SnScAgSe3 (space group No. 62) | r2SCAN+rVV10 | volume 24.6 Å³ per atom
C6H10O5 (space group C2) | r2SCAN+rVV10 | volume 7.9 Å³ per atom [observed: volume 8.28 Å³/atom (120 K, diffraction)]
Ba5Au4In (space group P4/mmm) | DFT-r2SCAN | volume 33.0 Å³ per atom
Ag5AsSe6 (space group No. 12) | DFT-r2SCAN | volume 21.0 Å³ per atom
Sc3Ni2Ag3 (space group P-62m) | DFT-r2SCAN | volume 17.3 Å³ per atom
InZnCsCl4 (space group No. 11) | r2SCAN+rVV10 | volume 29.6 Å³ per atom
UCuRa2S5 (space group No. 36) | r2SCAN+rVV10 | volume 26.8 Å³ per atom
Ni14SiP (space group P4/mmm) | DFT-r2SCAN | volume 10.5 Å³ per atom
La2RuIrB2N2 (space group P-4m2) | DFT-r2SCAN | volume 14.1 Å³ per atom
Ti2Ac2O7 (space group No. 36) | DFT-r2SCAN | volume 13.3 Å³ per atom
Zn10Mn4V (space group No. 12) | DFT-r2SCAN | volume 14.3 Å³ per atom
Zr4Nb2Ga3N3 (space group C2/c) | DFT-r2SCAN | volume 15.3 Å³ per atom
Ta2ZrC (space group No. 65) | DFT-r2SCAN | volume 16.3 Å³ per atom
Zn2Mg5La (space group No. 71) | DFT-r2SCAN | volume 22.8 Å³ per atom
Mo6NbTi (space group No. 38) | DFT-r2SCAN | volume 15.9 Å³ per atom
SnMnCu2Te2S2 (space group No. 5) | DFT-r2SCAN | volume 24.5 Å³ per atom
Au4Cs5F (space group No. 79) | DFT-r2SCAN | volume 43.2 Å³ per atom
MgIrPt2 (space group Cmmm) | DFT-r2SCAN | volume 14.9 Å³ per atom
Ni7Mg4La23 (space group No. 186) | DFT-r2SCAN | volume 29.9 Å³ per atom
Al4FeSc2Si2 (space group No. 139) | DFT-r2SCAN | volume 16.6 Å³ per atom
C20H14N2 (space group P-1) | r2SCAN+rVV10 | volume 9.8 Å³ per atom [observed: volume 10.50 Å³/atom (173 K, diffraction)]
RbUS3 (space group Pm-3m) | r2SCAN+rVV10 | volume 27.9 Å³ per atom
AlIn2Ag (space group No. 160) | DFT-r2SCAN | volume 21.2 Å³ per atom
Fe2Nd5B6 (space group No. 166) | DFT-r2SCAN | volume 16.5 Å³ per atom [observed: volume 16.09 Å³/atom (diffraction)]
AlLaGe2 (space group No. 164) | DFT-r2SCAN | volume 23.1 Å³ per atom
NaAgCl5 (space group C2/c) | r2SCAN+rVV10 | volume 29.0 Å³ per atom
YScRuIn (space group P4mm) | DFT-r2SCAN | volume 21.2 Å³ per atom
CaInN (space group P4/nmm) | DFT-r2SCAN | volume 18.3 Å³ per atom
VMn2Te4 (space group No. 12) | DFT-r2SCAN | volume 25.5 Å³ per atom
LiCeEuSe3 (space group Cmcm) | r2SCAN+rVV10 | volume 25.8 Å³ per atom
C11H19NO6 (space group No. 2) | r2SCAN+rVV10 | volume 7.9 Å³ per atom
Zn8PdY3 (space group No. 160) | DFT-r2SCAN | volume 17.6 Å³ per atom